DFT results

1. B20 iron monosilicide, +3% uniaxial strain along [110], other dimensions held: r²SCAN calculated smallest direct gap 0.299 eV [lab value: unstrained FeSi (cubic FeSi (B20), P213): smallest direct gap = 0.07 eV (single crystal, 7 K, spectroscopic ellipsometry)]
2. In4NPAs2 [P-4m2]: MACE-MPA-0 (machine-learned potential) lowest optical phonon at the zone centre (negative if imaginary) 43.77 cm⁻¹
3. rock-salt indium monophosphide: r²SCAN lattice constant a 5.495 Å, density 5.837 g/cm³, mean distance to the nearest neighbour 2.747 Å, shortest distance from In to its first shell of neighbours 2.747 Å, longest distance from In to its first shell of neighbours 2.747 Å [lab value: InP (cubic, F-43m): density = 4.79 g/cm³]
4. In4Ga2Sb3As3 [P-4m2, tetragonal]: GAM bulk modulus 37 GPa
5. NaLi2Ba3SbBi2 [Ima2]: vdW-DF calculated band gap 0.8 eV
6. CrCuNi2 [F222, orthorhombic]: PBEsol volume 11 Å³ per atom
7. Zr2CoGe [P2_1/m, monoclinic], -0.5% biaxial strain in the (010) plane: r²SCAN longest distance from Zr to its first shell of neighbours 3.029 Å, strain normal to the (010) plane 0.542 %
8. L12 VRh3, +1.6% biaxial strain in the (001) plane: r²SCAN density 10.88 g/cm³, mean distance to the nearest neighbour 2.675 Å, shortest distance from V to its first shell of neighbours 2.675 Å, longest distance from V to its first shell of neighbours 2.715 Å, strain normal to the (001) plane -1.418 %
9. Ca3GeO [Imma, orthorhombic], +2.25% uniaxial strain along [010]: r²SCAN energy relative to the unstrained cell 3.773 meV/atom, uniaxial stress, positive in tension 2.516 GPa
10. AgNbN2 [R-3m]: HSE06 density 7.114 g/cm³, mean distance to the nearest neighbour 2.090 Å, lattice constant a 3.136 Å, lattice constant c 18.81 Å, mean distance from the Ag site to its 2 nearest neighbours 2.094 Å
11. TiNbCo5Pt [Pmm2, orthorhombic]: PET-OMat-S (machine-learned potential) bulk modulus 192 GPa
12. Ga2AlPTe3 [Cm, monoclinic]: HSE06 calculated smallest direct gap 0.417 eV
13. Be2Hf [P6/mmm], +2.25% uniaxial strain along [11-20]: PET-MAD-S 1.6 (machine-learned potential) lowest optical phonon at the zone centre (negative if imaginary) 379.1 cm⁻¹
14. Mg6Pd2AlGa [Pmm2], -1% uniaxial strain along [010]: SevenNet-0 (machine-learned potential) (remark: doubtful: it relaxed to a cell whose proportions differ from the given one's by over 8%) energy relative to the unstrained cell 0.255 meV/atom, uniaxial stress, positive in tension -0.419 GPa
15. Mn2FePb [P4/mmm]: MACE-MPA-0 (machine-learned potential) (remark: doubtful: it relaxed to a cell whose proportions differ from the given one's by over 8%) formation energy 0.4 eV per atom
16. Mo2In2C [P63/mmc], -1% biaxial strain in the (0001) plane: BEEF-vdW density of states within about 0.2 eV of the Fermi level 0.488 states/eV per atom, energy relative to the unstrained cell 2.919 meV/atom, mean in-plane stress, positive in tension -2.662 GPa
17. MoGa2SbO8 [Cmmm, orthorhombic]: PET-OMat-S (machine-learned potential) (remark: not the ground state) shear modulus (Hill average) 92.44 GPa, Young's modulus (Hill average) 237.8 GPa, Poisson's ratio (Hill average) 0.286, longitudinal speed of sound in a polycrystal 7.142 km/s, transverse speed of sound in a polycrystal 3.909 km/s, elastic Debye temperature 581.8 K
18. Cd2Pd6B [Fm-3m, cubic]: PET-MAD-S 1.6 (machine-learned potential) (remark: without LO-TO splitting) highest zone-center phonon frequency 568 cm⁻¹
19. Hf2TaSe6 [R-3, rhombohedral], -1.6% biaxial strain in the (0001) plane: r2SCAN+D3(BJ) density of states within about 0.2 eV of the Fermi level 0.364 states/eV per atom, energy relative to the unstrained cell 6.319 meV/atom, mean in-plane stress, positive in tension -2.678 GPa
20. Ti3ZrC4 [Cmmm], on the lattice of Ti3VC4: PBEsol density of states within about 0.2 eV of the Fermi level 0.146 states/eV per atom
21. UGa3 [Pm-3m, cubic]: MACE-MPA-0 (machine-learned potential) formation energy -0.2 eV per atom [lab value: formation enthalpy = -153 kJ/mol (298.15 K, liquid gallium solution calorimetry)]
22. Au3Cu [Pm-3m, cubic]: PBEsol (remark: doubtful) density of states within about 0.2 eV of the Fermi level 0.319 states/eV per atom
23. LaIr2Sn2 [I4/mmm, tetragonal]: HSE06 formation energy -0.7 eV per atom
24. HfTiCoIn [P4mm, tetragonal], +2% uniaxial strain along [110]: SevenNet-l3i5 (machine-learned potential) energy relative to the unstrained cell 1.695 meV/atom, uniaxial stress, positive in tension 1.539 GPa
25. Cu2InGaTe4 [Fmm2]: B1WC calculated band gap 0.8 eV [lab value: Cu2InGaTe4 (alloy, I-42d): band gap = 1.27 eV (film, optical absorption)]
26. Co5Ge [P-3m1, trigonal], at 5 GPa: HSE06 volume 12 Å³ per atom
27. Fe2NiZnC [P4/mmm, tetragonal], on the lattice of Fe2NiZnN: PBEsol+DMFT largest lasting moment of a d shell in the paramagnet 1.133 μB, largest instantaneous moment of a d shell 1.977 μB, mass enhancement of the quasiparticles 2.783
28. RhAl3 [P63/mmc]: LDA volume 15 Å³ per atom
29. Cu2CrSe4 [I-42m, tetragonal], +1% uniaxial strain along [001]: r2SCAN+rVV10 lattice constant a 5.379 Å, lattice constant c 10.65 Å, density 5.335 g/cm³, mean distance to the nearest neighbour 2.293 Å, shortest distance from Cu to its first shell of neighbours 2.363 Å, longest distance from Cu to its first shell of neighbours 2.363 Å
30. Y3Sc3AsSe5 [Cm, monoclinic]: HSE06 formation energy -1.9 eV per atom
31. MgCo2In [P4/mmm, tetragonal]: mBEEF formation energy 0.1 eV per atom
32. CaPb2SnTe3S [Pm, monoclinic]: r²SCAN formation energy -0.8 eV per atom